Formula	Symmetry	Case	Theory	Remark	Result	experimental value
open-framework silicon (Si24)	-	-	SCC-DFTB (tight binding)	-	atomic volume 22.0 A^3/atom	Si (Fd-3m): volume 20.02 Å³/atom (diffraction)
Eu12Rh6Pb	No. 204	-	PBE+U	-	computed k-mesh bandgap (can be wider than the actual bandgap, values under 0.1 eV given as 0) 0.00 eV	-
FeF2	P42/mnm	-2% uniaxial strain along [110]	LDA	not the ground state	density of states within about 0.2 eV of the Fermi energy 0.693 states/eV per atom; spin polarisation in the vicinity of the Fermi level -100 %; highest spin moment of any atom 3.799 μB	unstrained FeF2 (rutile, P42/mnm): ordered moment 4.05 μB (powder, for Fe, neutron diffraction)
ordered InSe0.75S0.25	No. 156	-	r²SCAN+D4	-	computed E_g (direct) 0.923 eV	-
Fe5Ni	No. 65	+6.75% [100]/[010] shear strain	PBE	-	density of states within about 0.2 eV of the Fermi energy 0.988 states/eV per atom; spin polarisation in the vicinity of the Fermi level -43.73 %; highest spin moment of any atom 2.696 μB; strain energy E_s 9.209 meV/atom; τ 3.601 GPa	-
Mo3ReS5Se3	No. 156	+1% strain applied along the [1-100] axis	PBE+D3(BJ)	-	length of lattice vector a 3.233 Å; length of lattice vector c 24.40 Å; crystal density 6.595 g/cc; mean nearest-neighbour distance 2.440 Å; minimum first-shell distance around Mo 2.405 Å; longest Mo–neighbour distance in the first coordination sphere 2.530 Å	-
ordered Ga0.2Sc0.8N	No. 87	-	PBEsol	-	computed E_g (direct) 1.326 eV	-
W2SeTe3	P3m1	-2.4% biaxial strain in the (0001) plane	HSE06@PBE	-	computed E_g (direct) 1.561 eV	-
MgCdZn2S4	No. 156	-1% strain applied along the [0001] axis	GLLB-SC	-	hole effective mass (harmonic mean over directions) 0.624 m₀	-
VAlO3	No. 148	(0001)-plane biaxial strain: -1.5%	PBE	-	magnetic moment per atom 0.40 μB/atom	-
Sn2F3I	No. 63	-	HSE06@PBE	-	computed band gap E_g 2.97 eV	-
GeSi2	No. 119	-	GFN1-xTB (tight binding)	-	lowest zone-center optical phonon frequency (negative if imaginary) 82.07 cm^-1	-